PET-OMat-S (machine-learned potential) run on Zn4In2AsPN8 (Pm, No. 6) finished: average volume per atom = 12 Å³ per atom
r²SCAN run on cubic perovskite RbMgF3 (Pm-3m, No. 221) finished: average volume per atom = 13 Å³ per atom
r²SCAN run on La2Ni4ZnTl3 (P-4m2, No. 115) finished: average volume per atom = 20 Å³ per atom
PET-OMAD-S (machine-learned potential) run on Pt6GeSi2 (Fmmm), +1.6% biaxial strain in the (001) plane finished: average volume per atom = 16 Å³ per atom
EAM (force field) run on Pd3Pt2Ni3 (R3m, No. 160) finished: average volume per atom = 13 Å³ per atom
PBEsol run on Sc2Au2In3 (C2/m, No. 12) finished: average volume per atom = 21 Å³ per atom
r²SCAN run on MoRu8 (I4/mmm, No. 139) finished: average volume per atom = 14 Å³ per atom
r²SCAN run on Ti2Pd3 (Cmcm) finished: average volume per atom = 15 Å³ per atom; vs measured: volume 15.33 Å³/atom (diffraction)